First-principles data

[DFT (LDA)] 1T-TiSe2, -3.6% (0001) biaxial strain: lowest optical phonon at the zone centre (negative if imaginary) = 144.0 cm⁻¹
[DFT-PBEsol] tetragonal CuGaO2 (P4mm): density of states within about 0.2 eV of the Fermi level = 0.350 states/eV per atom, mean Fermi velocity = 5.242 10⁵ m/s
[DFT-PBE] hexagonal TaMoN2 (P6_3/mmc), +1.5% (10-10) biaxial strain: volume = 10.8 Å³ per atom
[DFT-r2SCAN] tetragonal GdRu2Ge2 (I4/mmm) (remark: doubtful): net moment = 1.44 μB per atom [experimental value: saturation moment per atom 1.4 μB (in a saturating field, 2 K, vibrating-sample magnetometry)]
[PBE+D3(BJ)] orthorhombic Mo2Se3Te (Pmm2), -2.25% (010) biaxial strain: lattice constant a = 3.258 Å, lattice constant b = 13.19 Å, lattice constant c = 5.633 Å, density = 7.637 g/cm³, mean distance to the nearest neighbour = 2.547 Å, shortest distance from Se to its first shell of neighbours = 2.513 Å
[GFN1-xTB (tight binding)] tetragonal GeSi9 (I-4): bulk modulus = 82 GPa
[DFT-r2SCAN] B2 TiOs (Pm-3m): density of states within about 0.2 eV of the Fermi level = 0.169 states/eV per atom, mean Fermi velocity = 7.251 10⁵ m/s, shear modulus (Hill average) = 145.8 GPa, Young's modulus (Hill average) = 370.2 GPa, elastic constant C11 = 508.4 GPa, elastic constant C12 = 147.8 GPa
[DFT-PBEsol] Ba2Fe2OS2F2 (I4/mmm): density of states within about 0.2 eV of the Fermi level = 0.423 states/eV per atom, largest spin moment on one atom = 3.154 μB
[DFT-PBE] orthorhombic MnCoSi (Pnma): net moment = 1.11 μB per atom
[DFT-PBEsol] orthorhombic MnTe (Cmc2_1) (remark: doubtful): mean electron mass = 1.03 electron masses
[PET-OMat-S (machine-learned potential)] D03 Fe3Ga: volume = 11.9 Å³ per atom [experimental value: Fe3Ga (Pm-3m): volume 12.67 Å³/atom (diffraction)]
[PW91] orthorhombic ZrTi2MoSi8 (C222), uniaxial ε_[001] = -3.6%, ε⊥ = 0: density of states within about 0.4 eV of the Fermi level = 0.349 states/eV per atom
[BLYP] TiMoSi4 (P2/c): energy of formation = -0.15 eV per atom
[DFT-r2SCAN] Zr4TiN5 (R-3m): lattice constant a = 3.203 Å, lattice constant c = 39.09 Å, density = 6.925 g/cm³, mean distance to the nearest neighbour = 2.252 Å
[DFT (LDA)] cubic MgCdGa4O8 (F-43m), -1% (001) biaxial strain: volume = 10.8 Å³ per atom
[r2SCAN+D3(BJ)] monoclinic Hf3ZrSe8 (C2/m), +2% (100) biaxial strain: lattice constant a = 12.27 Å, lattice constant b = 7.661 Å, lattice constant c = 6.630 Å, density = 6.707 g/cm³, mean distance to the nearest neighbour = 2.680 Å, shortest distance from Hf to its first shell of neighbours = 2.677 Å
[DFT-PBEsol] Ta2O5 (Cmmm): energy of formation = -2.88 eV per atom [experimental value: Ta2O5 (phase not stated): formation enthalpy -2060 kJ/mol]
[DFT-PBEsol] OsSnO (Pmn21), +1.2% biaxial strain in the (001) plane (remark: doubtful: the gap is so narrow that the bands may be inverted): hole mass (harmonic mean over directions) = 2.528 m_e
[revPBE] scheelite CaWO4: computed smallest direct gap = 4.033 eV
[revPBE] rhombohedral Li2SbNbO6 (R3): energy of formation = -1.92 eV per atom
[PET-OMat-S (machine-learned potential)] tetragonal Ti2HfCN2 (I4/mmm): bulk modulus = 253 GPa
[DFT-PBEsol] hexagonal Li2MgSn (P6_3/mmc): elastic constant C44 = 15.24 GPa, Poisson's ratio (Hill average) = 0.204, longitudinal speed of sound in a polycrystal = 4.576 km/s, transverse speed of sound in a polycrystal = 2.791 km/s, elastic Debye temperature = 331.3 K
[PET-OMat-S (machine-learned potential)] orthorhombic HfMnZn (Ama2): energy of formation = -0.18 eV per atom
[PET-OMAD-S (machine-learned potential)] orthorhombic Pt2InP (Pmn2_1): volume = 16.8 Å³ per atom